HSE predicts that TiMoNi2Zn2 in P-3m1 has an elastic constant C33 of 395.2 GPa, an elastic constant C44 of 56.86 GPa, a Poisson's ratio (Hill average) of 0.292, a longitudinal speed of sound in a polycrystal of 5.881 km/s, a transverse speed of sound in a polycrystal of 3.185 km/s and an elastic Debye temperature of 450.1 K.

r²SCAN+D3(BJ) gives YHSe2 in P2_1/m a formation energy of -1.37 eV per atom.

PET-MAD-S 1.6+D3(BJ) (machine-learned potential) predicts that AlTe in R3m (at 4 GPa) has a mean lattice thermal conductivity at 300 K of 12.27 W/(m K), a lattice thermal conductivity across the c axis at 300 K of 15.80 W/(m K), a lattice thermal conductivity along the c axis at 300 K of 5.222 W/(m K) and a mean lattice thermal conductivity at 300 K with a single isotope of each element of 13.44 W/(m K).

RPA@r²SCAN predicts that TiIrZn2 in F-43m has a formation energy of -0.41 eV per atom.

PET-MAD-S 1.6 (machine-learned potential) gives Pb4SSe2Te in P4/mmm (+1% biaxial strain in the (001) plane) a volume of 30.9 Å³ per atom.

r²SCAN+D3(BJ)-ATM gives Ti4Bi2Sb5As in Amm2 (ε_biax = +2.4% in the (010) plane) a density of states within about 0.4 eV of the Fermi level of 0.404 states/eV per atom, an energy relative to the unstrained cell of 13.79 meV/atom and a mean in-plane stress, positive in tension of 4.218 GPa.

PET-OMat-S (machine-learned potential) predicts that BeZn4Se3Te2 in Imm2 (-1.5% uniaxial deformation along [010]) has an energy relative to the unstrained cell of 1.301 meV/atom and a uniaxial stress, positive in tension of -1.151 GPa.

HSE gives Li3TaSSe3 in R3m a calculated band gap of 3.63 eV.

r²SCAN predicts that HfGeS in P4/nmm has a lattice constant a of 3.624 Å, a lattice constant c of 7.935 Å, a density of 9.023 g/cm³, a mean distance to the nearest neighbour of 2.653 Å and a mean distance from S to its 5 nearest neighbours of 2.708 Å. Experimentally, it has a = 3.61, c = 7.94 Å (diffraction) and a density of 9.09 g/cm³ (tetragonal, X-ray density).

SevenNet-0 (machine-learned potential) gives Ca3Sn2PbSe6 in C2/m a lowest optical phonon at the zone centre (negative if imaginary) of 23.34 cm⁻¹.

r²SCAN gives HfZr3C2N2 in Pmmm (on the lattice of HfTi3C2N2) an electron-phonon coupling constant λ of 0.385 and an electrons' mean free path at 300 K of 15.07 nm.

HSE06+D3(BJ) predicts that SnCl3Br in Pmn21 (remark: without LO-TO splitting) has a highest zone-center phonon frequency of 394 cm⁻¹.